Computed values

## Ge2O (P-3m1)
HSE results
remark: without LO-TO splitting
ω_max(Γ): 239 1/cm

## Zr2Nb2CN (P3m1)
r²SCAN results
atomic volume: 15.2 Å3/atom

## trigonal MgZn5Te6 (P3m1, no. 156)
GGA-PBEsol results
remark: doubtful
mean electronic dielectric constant ε∞: 8.362
long-wavelength refractive index n∞ averaged over polarisation directions: 2.892

## tetragonal RbCrSe2 (I-4m2, no. 119)
r²SCAN results
density of states within about 0.2 eV of the Fermi energy: 0.442 states/eV per atom
Fermi-surface average of vF: 3.311 10⁵ m/s
spin polarization near EF: 100 %
G_Hill: 14.72 GPa
polycrystalline Young's modulus (Hill): 38.04 GPa
c11: 52.99 GPa

## monoclinic SrPdO3 (C2/m, no. 12), (010)-plane biaxial strain: +2%, cell clamped out of plane
r²SCAN results
remark: without LO-TO splitting
ω_max(Γ): 603 1/cm

## Ga4P3N (R3m)
DFT-LDA results
remark: doubtful: it includes the strain energy of another functional's geometry
formation energy from the elements: -0.35 eV per atom

## tetragonal YAuCu (I4mm, no. 107)
r²SCAN results
mass density: 10.03 g/cm³
mean NN distance: 2.905 Å
a-axis length: 3.619 Å
unit cell dimension c: 8.834 Å
⟨dNN⟩ (Au site, 14-fold coordination): 3.139 Å

## KBO2 (C2/m)
MVS results
remark: doubtful
hole conductivity effective mass (directional harmonic mean): 2.988 mₑ

## alpha-B (R-3m), at 10 GPa
GGA-PBEsol results
G_Hill: 220.7 GPa
polycrystalline Young's modulus (Hill): 514.1 GPa
c11: 543.6 GPa
c12: 137.0 GPa
c13: 67.43 GPa
experiment: B (β, R-3m) at ambient pressure: Young's modulus = 440 GPa; B (β-rhombohedral (R-105), R-3m) at ambient pressure: shear modulus = 203 GPa (sound velocity)

## orthorhombic AlGaNAs (Pmc2_1, no. 26)
r²SCAN results
frequency of the highest optical mode at Γ in the computed cell: 548.4 1/cm

## Co4HfNbSi4 (Cmmm)
GGA-PBEsol results
remark: doubtful: it relaxed to a cell whose proportions differ from the given one's by over 8%
density of states within about 0.4 eV of the Fermi energy: 0.558 states/eV per atom
G_Hill: 117.6 GPa
polycrystalline Young's modulus (Hill): 298.2 GPa
frequency of the highest optical mode at Γ in the computed cell: 549.9 1/cm
Co2HfSi2–Co2NbSi2 mixing energy (I4/mmm endmembers as reference): 1.707 meV atom⁻¹
Poisson's ratio (Voigt–Reuss–Hill average): 0.268

## orthorhombic ordered In0.6Al0.4P0.6As0.4 (Imm2, no. 44)
r²SCAN results
remark: without LO-TO splitting
ω_max(Γ): 415 1/cm

## tetragonal LaYO2Te (I4mm, no. 107)
r²SCAN results
a-axis length: 4.024 Å
unit cell dimension c: 12.85 Å
mass density: 6.184 g/cm³
mean NN distance: 2.531 Å
mean separation ⟨d⟩ between tellurium and its 22 closest neighbors: 3.786 Å

## rhombohedral MnPtF6 (R-3, no. 148)
HSE results
formation energy from the elements: -2.06 eV per atom

## orthorhombic LuSi (Cmcm, no. 63)
optB88-vdW results
density of states within about 0.2 eV of the Fermi energy: 0.455 states/eV per atom

## Mg2ZnO3 (P42/mmc)
PET-MAD-S 1.6 (machine-learned potential) results
average κL at room temperature: 22.32 W/m·K
phonon thermal conductivity perpendicular to the c-axis at room temperature: 20.86 W/m·K
κph ∥ c at room temperature: 25.23 W/m·K
orientation-averaged phonon thermal conductivity at room temperature for isotopically pure material: 23.34 W/m·K

## tetragonal PbGe5 (P-4m2, no. 115)
GGA-PBEsol results
compression modulus: 55 GPa

## tetragonal ZrPd2Au (I4/mmm, no. 139)
AM05 results
formation energy from the elements: -0.75 eV per atom

## trigonal Ag3CuAl2 (P3m1, no. 156)
HSE results
remark: doubtful: it includes the strain energy of another functional's geometry
formation energy from the elements: 0.03 eV per atom

## tetragonal Mg2LaZn4 (I4/mmm, no. 139)
HSEsol+SOC results
theoretical VBM–CBM gap: 0.00 eV

## rhombohedral SrIn3 (R-3m, no. 166)
vdW-DF-cx results
remark: doubtful: it relaxed to a cell whose proportions differ from the given one's by over 8%; without LO-TO splitting
ω_max(Γ): 140 1/cm

## tetragonal TlInCd2F4Cl2 (I4mm, no. 107), under 1 GPa pressure
DD-r2SCANH results
theoretical VBM–CBM gap: 3.69 eV

## cubic Sr2YAuO6 (Fm-3m, no. 225)
r²SCAN results
mass density: 6.574 g/cm³
mean NN distance: 2.177 Å
a-axis length: 8.257 Å
⟨dNN⟩ (Sr site, 12-fold coordination): 2.921 Å

## monoclinic AgAlSe2O8 (C2/m, no. 12)
HSE results
theoretical direct band gap: 3.991 eV

## rutile SnO2 (P4_2/mnm, no. 136), under 10 GPa pressure
GGA-PBEsol results
remark: doubtful: the cell's symmetry or starting geometry may have kept it from a lower structure
average κL at room temperature: 31.77 W/m·K
phonon thermal conductivity perpendicular to the c-axis at room temperature: 28.26 W/m·K
κph ∥ c at room temperature: 38.80 W/m·K
orientation-averaged phonon thermal conductivity at room temperature for isotopically pure material: 33.09 W/m·K
experiment: SnO2 (P42/mnm) at ambient pressure: thermal conductivity = 30.4 W/(m K) (328 K), thermal conductivity = 98 W/(m K) (along c, 300 K); SnO2 (rutile, P42/mnm) at ambient pressure: thermal conductivity = 55 W/(m K) (in the basal plane)

## Pd2Ga3 (P-3m1), on the lattice of Pd2Al3
HSE12s results
density of states within about 0.2 eV of the Fermi energy: 0.225 states/eV per atom

## V2CGe (P63/mmc), +1.12% shear strain between [1-100] and [11-20]
MS-PBEl results
theoretical VBM–CBM gap: 0.00 eV
experiment: unstrained V2CGe (MAX phase, P63/mmc): band gap = 0 eV (a metal, no gap)

## rhombohedral RaSnF6 (R-3, no. 148)
rev-vdW-DF2 results
remark: doubtful: it includes the strain energy of another functional's geometry
formation energy from the elements: -3.19 eV per atom

## tetragonal Ga2AlAs3 (I-4m2, no. 119), biaxially strained by -1% in the (001) plane
DD-RSH-CAM results
remark: doubtful: the k-mesh, or the interpolation on it, may be too coarse
theoretical direct band gap: 1.845 eV

## Ba3HfSn2O9 (P-3m1)
r²SCAN results
remark: without LO-TO splitting
ω_max(Γ): 783 1/cm

## InGaNAs (R3m), -2% biaxial strain in the (0001) plane
MACE-MPA-0 (machine-learned potential) results
remark: without LO-TO splitting
ω_max(Γ): 458 1/cm

## cubic MgRuIrAl (F-43m, no. 216)
r²SCAN results
mass density: 10.27 g/cm³
mean NN distance: 2.625 Å
a-axis length: 6.063 Å
⟨dNN⟩ (Al site, 8-fold coordination): 2.625 Å